[HSE06] antiperovskite Sr₃NSb, -1% biaxial strain in the (001) plane: theoretical band gap = 0.90 eV [experiment: unstrained Sr3NSb (Pm-3m): band gap = 1.15 eV (powder, diffuse reflectance)]
[HSEsol] ScGeS (P4/nmm, no. 129): theoretical band gap = 0.00 eV
[PBEsol] Sr₂Cu₂CdO₂S₂ (I4/mmm, no. 139), on the lattice of Sr2Cu2ZnO2S2: theoretical band gap = 0.00 eV
[r2SCAN] hafnium disulphide (R3̄m, no. 166): theoretical band gap = 1.29 eV [experiment: HfS2 (C6): band gap = 1.96 eV (indirect)]
[PBEsol] Hf₃Ta₂NbC₆ (P3̄m1, no. 164): theoretical band gap = 0.00 eV
[SCAN] RuRh₂Pt (P4/mmm, no. 123): theoretical band gap = 0.00 eV
[OFR2] Zn2HgTe3 (I212121): theoretical band gap = 0.00 eV
[B3PW91] Ba₃Hf₂O₇ (I4/mmm, no. 139), +0.75% biaxial strain in the (100) plane: theoretical band gap = 5.42 eV
[PBEsol] SrMgTl₂ (Fm3̄m, no. 225): theoretical band gap = 0.00 eV
[OFR2] Mo₆B₃C (Amm2, no. 38), -0.5% biaxial strain in the (001) plane: theoretical band gap = 0.00 eV
[HSE06+D3(BJ)] Al2S3 (P3m1): theoretical band gap = 2.81 eV [experiment: Al2S3 (wurtzite): band gap = 4.1 eV (298 K)]
[TPSS] CsMg₄As₃ (P4/mmm, no. 123): theoretical band gap = 1.24 eV